DFT results

[r²SCAN] KCoNpS3 (P21/m): volume = 25.2 Å³/atom
[r²SCAN] CdSiAsP (I2₁2₁2₁): volume = 22.6 Å³/atom
[r²SCAN] MgCrVS₄ (Imma): volume = 19.1 Å³/atom
[r2SCAN+U] Ba3FeIr2O9 (P63/mmc): volume = 13.6 Å³/atom
[r²SCAN] Ti₂PdSn (I4/mmm): volume = 17.2 Å³/atom
[r²SCAN] PtCuZnGa (F-43m): volume = 13.7 Å³/atom
[r2SCAN+rVV10] K₂LiP (Cmcm): volume = 28.0 Å³/atom
[r²SCAN] Ba₄RhGa₃ (Pmm2): volume = 33.8 Å³/atom
[r²SCAN] Y2SnF8 (C2/m): volume = 13.3 Å³/atom
[r²SCAN] Hf₄Ni₂SbAs (Pm): volume = 18.1 Å³/atom
[r2SCAN+rVV10] Cs₂Ho₂PaS₆ (C2/m): volume = 31.0 Å³/atom
[r²SCAN] Tm₅(BO₃)₂F₉ (C2/c): volume = 10.9 Å³/atom
[r2SCAN+rVV10] Pb₂HgCl₄ (C2/m): volume = 33.9 Å³/atom
[r²SCAN] La2Au4ZnGa3 (P-4m2): volume = 20.8 Å³/atom
[r²SCAN] Sr₃Pt₄Si₄ (Immm): volume = 20.7 Å³/atom
[r²SCAN] Zr₆TaIn₅ (Cmmm): volume = 21.7 Å³/atom
[r2SCAN+U] RbPuF₄ (Pnma): volume = 16.3 Å³/atom
[r²SCAN] Sn (I41/amd): volume = 28.4 Å³/atom; vs observed: Sn (I4/mmm): volume = 29.51 Å³/atom (diffraction)
[r2SCAN+rVV10] CaMgSnCl₆ (P-31c): volume = 26.1 Å³/atom
[r2SCAN+U] Ba3Mn2WO9 (P-3m1): volume = 13.2 Å³/atom
[r²SCAN] Pd₄Pt₇Cu (P-3m1): volume = 14.9 Å³/atom
[r²SCAN] TiPtCu (I4mm): volume = 14.4 Å³/atom
[r2SCAN+rVV10] CuC6O6S2F4·6H2O (P-1): volume = 9.8 Å³/atom; vs observed: volume = 10.48 Å³/atom (153 K, diffraction)
[r2SCAN+rVV10] Rb8O3F2 (C2/m): volume = 28.0 Å³/atom